Simulation summary

We ran r²SCAN on Zn and Si co-doped wurtzite Al0.67Sc0.33N (8.33% and 8.33% of cation sites, respectively) (relaxed lattice parameters and positions (zero stress), one Al24Sc16Si4Zn4N48 SQS, no configurational averaging) (remark: not checked against measurements) and found that its a lattice parameter is 3.258 Å and its cell length c is 5.037 Å.

We ran r2SCAN+rVV10 on the polar Pca2₁ phase of HfO2 with 6.25 cat.% Nd and compensating vacancies on 1.56% of O sites ((111) film, equibiaxial strain -2%, one SQS realization, cell contents Hf30Nd2O63) (remark: not checked against measurements) and found that its a lattice parameter is 5.211 Å, its b lattice parameter is 5.016 Å and its cell length c is 5.071 Å.

We ran r2SCAN+rVV10 on anatase-type TiO2 ((101) thin film, +0.5% in-plane biaxial strain, C2/m, in the ideal anatase cell setting) (remark: not checked against measurements) and found that its unit cell parameter a is 3.763 Å, its b-axis lattice constant is 3.794 Å, its unit-cell dimension c is 9.561 Å, its cell volume per formula unit is 34.12 Å3 and its maximum lattice angle deviation from 90° is 0.4 °.

When the polar Pca2₁ phase of HfO2 with 12.5 cat.% Y and compensating vacancies on 3.12% of O sites (relaxed lattice parameters and positions (zero stress), one Hf28Y4O62 SQS, no configurational averaging) is calculated with r²SCAN, the a lattice parameter is 5.261 Å, the b lattice parameter is 5.069 Å and the cell length c is 5.123 Å.

We ran GGA-PBEsol on Ca2N (dicalcium nitride) (R-3m) (remark: without dispersion, so weakly bound layers or chains may lie too far apart) and found that its a-axis length of the hexagonal cell is 3.558 Å and its c_hex is 19.042 Å.

When polar orthorhombic (Pca21) HfO2 with In on 6.25% of the cation sites and compensating vacancies on 1.56% of the O sites ((001) film at 0% biaxial strain, one quasi-random Hf30In2O63 cell) is calculated with r2SCAN+rVV10 (remark: not checked against measurements), the a lattice parameter is 5.232 Å, the b lattice parameter is 5.028 Å and the cell length c is 5.062 Å.

We ran GGA-PBEsol on perovskite (SrTiO3)_4 containing 1 substitutional Hf at Ti positions ((001) epitaxial film at a biaxial misfit strain of -2%, P4 phase, pseudocubic axes chosen so that a ≤ b) (remark: not checked against measurements; for one orientation of the dopants) and found that its unit cell parameter a is 3.863 Å, its b-axis lattice constant is 3.863 Å, its unit-cell dimension c is 4.032 Å, its cell volume per formula unit is 60.17 Å3 and its average bond angle at the anions bridging octahedra is 167.4 °.

We ran GGA-PBEsol on V2GaC (P63/mmc) and found that its unit-cell parameter a is 2.9003 Å and its cell length c is 12.7235 Å. In the lab, it shows a = 2.937, c = 12.875 Å (295 K, powder XRD).

When TaBe3 (R-3m) is calculated with r²SCAN, the a-axis length of the hexagonal cell is 4.546 Å and the c_hex is 20.866 Å.

We ran RPBE on β-ZrSi (Cmcm) and found that its unit-cell parameter a is 3.797 Å, its b lattice parameter is 10.0116 Å and its cell length c is 3.7897 Å. In the lab, it shows a = 3.764, b = 9.917, c = 3.748 Å (diffraction, on the paper's own axes).

When perovskite (SrTiO3)_8 containing 4 substitutional Ba at Sr positions (one quasi-random cell, (111) film at +2% biaxial strain, space group Cc, pseudocubic axes a ≤ b ≤ c) is calculated with LDA (remark: not checked against measurements; for one orientation of the dopants), the unit cell parameter a is 3.940 Å, the b-axis lattice constant is 3.940 Å, the unit-cell dimension c is 3.944 Å, the cell volume per formula unit is 61.19 Å3, the average bond angle at the anions bridging octahedra is 172.9 ° and the maximum lattice angle deviation from 90° is 1.1 °.

We ran LDA on a (001) superlattice of perovskite SrTiO3 and CaHfO3 (1 and 1 cation planes in turn, stress-free, space group Pc, pseudocubic axes a ≤ b) (remark: not checked against measurements) and found that its unit cell parameter a is 3.914 Å, its b-axis lattice constant is 3.914 Å, its unit-cell dimension c is 3.901 Å, its cell volume per formula unit is 59.74 Å3, its average bond angle at the anions bridging octahedra is 154.4 ° and its maximum lattice angle deviation from 90° is 0.6 °.

We ran LDA on rutile-phase TiO2 containing 2 Sb in place of Ti and 2 N in place of O per 8 formula units (lowest-energy ordering found, stress-free Imm2 structure, ideal rutile setting with a ≤ b) (remark: not checked against measurements) and found that its unit cell parameter a is 4.595 Å, its b-axis lattice constant is 4.595 Å, its unit-cell dimension c is 2.994 Å, its cell volume per formula unit is 31.61 Å3 and its maximum lattice angle deviation from 90° is 0.3 °.

We ran LDA on B3-type AlN with Nd at 16.7% cation-site occupancy (relaxed lattice parameters and positions (zero stress), one Al40Nd8N48 SQS, no configurational averaging) (remark: not checked against measurements) and found that its a lattice parameter is 4.509 Å.

When wurtzite Al0.67Sc0.33N doped with 16.7% La on the cation sites (relaxed lattice parameters and positions (zero stress), one Al24Sc16La8N48 SQS, no configurational averaging) is calculated with HSE06 (remark: not checked against measurements), the a lattice parameter is 3.422 Å and the cell length c is 5.154 Å.

When polar orthorhombic (Pca21) Hf0.5Zr0.5O2 with Nb on 6.25% of the cation sites and N on 3.12% of the anion sites (relaxed lattice parameters and positions (zero stress), one Hf15Zr15Nb2O62N2 SQS, no configurational averaging) is calculated with GGA-PBEsol (remark: not checked against measurements), the a lattice parameter is 5.241 Å, the b lattice parameter is 5.024 Å and the cell length c is 5.054 Å.

We ran r²SCAN on Heusler LuNi2Sn (Fm-3m) and found that its unit-cell parameter a is 6.342 Å. In experiments on it, a = 6.345 Å (diffraction).

We ran LDA on perovskite (BaZrO3)_8 containing 6 substitutional Ca at Ba positions (single SQS, zero stress, space group P42mc, pseudocubic axes a ≤ b ≤ c) (remark: not checked against measurements) and found that its unit cell parameter a is 4.007 Å, its b-axis lattice constant is 4.015 Å, its unit-cell dimension c is 4.015 Å and its cell volume per formula unit is 64.59 Å3.

When substitutionally disordered FCC Al0.833Zn0.167 is calculated with r²SCAN, the a0 is 3.980 Å, the ⟨d(Al-Al)⟩ is 2.818 Å, the ⟨r_Al-Zn⟩, mean bond length is 2.805 Å and the ⟨d(Zn-Zn)⟩ is 2.806 Å.

When Pca2₁ Hf0.5Zr0.5O2 with 6.25% Ce on the cation sites ((001) film, equibiaxial strain +2%, one SQS realization, cell contents Hf15Zr15Ce2O64) is calculated with r²SCAN (remark: not checked against measurements), the a lattice parameter is 5.392 Å, the b lattice parameter is 5.180 Å and the cell length c is 5.051 Å.

When layered hexagonal (held flat) AlN with Ca on 8.33% of the cation sites and Si on 8.33% of the cation sites (clamped to the wurtzite phase's (0001) plane at +3% biaxial strain, one quasi-random Al40Ca4Si4N48 cell) is calculated with r2SCAN+rVV10 (remark: not checked against measurements), the a lattice parameter is 3.235 Å and the cell length c is 4.311 Å.

We ran r2SCAN+rVV10 on F-doped anatase TiO2 with 4 F substituting for O and 1 titanium vacancy per 16 formula units (most stable of the configurations tested, unstressed, C2 space group, axes in the ideal anatase setting with a ≤ b) (remark: not checked against measurements) and found that its unit cell parameter a is 3.791 Å, its b-axis lattice constant is 3.791 Å, its unit-cell dimension c is 9.436 Å, its cell volume per formula unit is 33.90 Å3 and its maximum lattice angle deviation from 90° is 0.2 °.

We ran LDA on zinc blende ZnO with Cd on 8.33% of the cation sites (stress-free, one quasi-random Zn44Cd4O48 cell) (remark: not checked against measurements) and found that its a lattice parameter is 4.530 Å.

We ran r²SCAN on L10 PtCd and found that its unit-cell parameter a is 2.9768 Å and its cell length c is 3.8414 Å.